crystal; symmetry; system; theory; remark; highest optical phonon frequency at Γ [1/cm]; measured
Sn2Ge3SiN8; Cm, monoclinic; (001) biaxial strain, ε_∥ = +1.5%, ε_⊥ = 0; PET-OMAD-S (machine-learned potential); without LO-TO splitting; 828; -
CsCl-type HfRu; -; -; RPBE; without LO-TO splitting; 159; -
tantalum phosphide; I41md, tetragonal; under +3.38% shear between [100] and [001]; PBE; without LO-TO splitting; 403; unstrained TaP (I41md): highest zone-centre phonon = 411 cm⁻¹ (single crystal, Raman at room temperature)
AgAu4Pd; P-6m2, hexagonal; -; PET-OMat-S (machine-learned potential); without LO-TO splitting; 160; -
MgZnO2; Cmmm, orthorhombic; (001) biaxial strain, ε_∥ = +1.6%, ε_⊥ = 0; PBE; without LO-TO splitting; 555; -
MgCd2ZnO4; P3m1; -; PBEsol; without LO-TO splitting; 575; -
TaNbCN; P63mc, hexagonal; -; PET-OMat-S (machine-learned potential); without LO-TO splitting; 711; -
pyrite-type iridium(IV) sulfide; -; -; PBEsol; without LO-TO splitting; 414; -
rock-salt strontium telluride; -; -; r2SCAN; without LO-TO splitting; 117; -
ZrTaW2N4; R-3m, rhombohedral; -; PET-OMAD-S (machine-learned potential); without LO-TO splitting; 590; -
ringwoodite (magnesium orthosilicate); -; under +5.4% shear between [001] and [110]; r2SCAN+D4; without LO-TO splitting; 851; unstrained Mg2SiO4 (spinel, Fd-3m): highest zone-centre phonon = 837 cm⁻¹ (powder, micro-Raman)
Ga3BAs3Sb; Cm, monoclinic; -; PET-OMat-S+D3(BJ) (machine-learned potential); without LO-TO splitting; 547; -
AgBiO2; P4mm; -; SevenNet-l3i5+D3(BJ) (machine-learned potential); without LO-TO splitting; 391; -
GdPtSn2; P4/mmm, tetragonal; -; MACE-MPA-0 (machine-learned potential); without LO-TO splitting; 159; -
BaSbCl; Cc, monoclinic; ε = +1.5% along [010], all other strain components zero; PBE; without LO-TO splitting; 115; -
Ca2In2O5; Pmm2, orthorhombic; -; r2SCAN; without LO-TO splitting; 737; -
HfVN2; P-6m2, hexagonal; -; PBEsol; without LO-TO splitting; 673; -
2H-CuAlO2; P63/mmc; +1.2% biaxial strain in the (0001) plane; r2SCAN; without LO-TO splitting; 848; unstrained CuAlO2 (delafossite, R-3m): highest zone-centre phonon = 767 cm⁻¹ (powder, Raman spectroscopy)
BaHfZn2; P4/mmm, tetragonal; +2% axial strain in the [110] direction; PBEsol; without LO-TO splitting; 155; -
ZnHgSeTe; P3m1, trigonal; -; MACE-MPA-0 (machine-learned potential); without LO-TO splitting; 177; -
PtP2; C2/c; -; r2SCAN; without LO-TO splitting; 486; -
InGaPAs; Pmm2, orthorhombic; -; PBE; without LO-TO splitting; 308; -
FeTeSe; Pmn21, orthorhombic; -; MACE-MPA-0 (machine-learned potential); without LO-TO splitting; 242; -
Ba2AlNbO6; Fm-3m; -; PBEsol; without LO-TO splitting; 749; -
Ta2VC3; P-6, hexagonal; -; PET-OMat-S (machine-learned potential); without LO-TO splitting; 762; -
Hg2Zn2S3Se; P3m1, trigonal; -; PBEsol; without LO-TO splitting; 320; -
Cd4SSe2Te; Pm, monoclinic; -; Stillinger-Weber (force field); without LO-TO splitting; 354; -
Sc2GaN3; P-3m1, trigonal; same cell size and shape as Sc2AlN3; PBEsol; without LO-TO splitting; 677; -
LaLuAl2O6; I-42m; -; SevenNet-0+D3(BJ) (machine-learned potential); without LO-TO splitting; 760; -
gallium antimonide; P4/mmm, tetragonal; same cell size and shape as AlSb; CHGNet 0.3.0 (machine-learned potential); without LO-TO splitting; 52; unstrained GaSb (zinc blende, F-43m): highest zone-centre phonon = 225.6 cm⁻¹ (Raman scattering)
In3GaSe4; I-42m; -; MACE-MPA-0 (machine-learned potential); without LO-TO splitting; 238; -
Ga2PAs; Pmn21, orthorhombic; -1% (001) biaxial strain; PBEsol; without LO-TO splitting; 370; -